Simulation summary

[HISS] B2 CoGa (Pm-3m, cubic), +3.6% uniaxial strain along [001]: calculated band gap = 0.00 eV
[HSE06+D3(BJ)] nitrogen (N) (R-3c, rhombohedral), +2.4% shear strain between [1-100] and [11-20]: calculated band gap = 9.37 eV [experimental value: N2 (Pa-3): optical gap = 8.5 eV (film, 6 K, VUV absorption)]
[r2SCAN] CoNi (Pnma, orthorhombic): calculated band gap = 0.00 eV
[SCAN] Ti5Ru3 (P4/mmm, tetragonal), +2.4% biaxial strain in the (100) plane: calculated band gap = 0.00 eV
[r2SCAN] Ta5NbS8 (Pm, monoclinic), at 1.5 GPa: calculated band gap = 0.00 eV
[HSE06] ScInS3 (P2/m): calculated band gap = 1.72 eV
[HSE06+D3(BJ)] CF2O3S2 (P3121): calculated band gap = 4.12 eV
[HSE06] La2Ir4GaGe3 (P-4m2, tetragonal): calculated band gap = 0.00 eV
[HSE06] NiAlCl6 (C2/m, monoclinic): calculated band gap = 0.98 eV
[HSE06] SnGeS3 (P21/c): calculated band gap = 2.22 eV [experimental value: band gap = 2.23 eV]
[sX-LDA] C4H6I2N2Zn (Cmcm, orthorhombic): calculated band gap = 4.63 eV
[r2SCAN] Mg4LaAl3 (P4/mmm), -3% biaxial strain in the (100) plane, other dimensions held: calculated band gap = 0.00 eV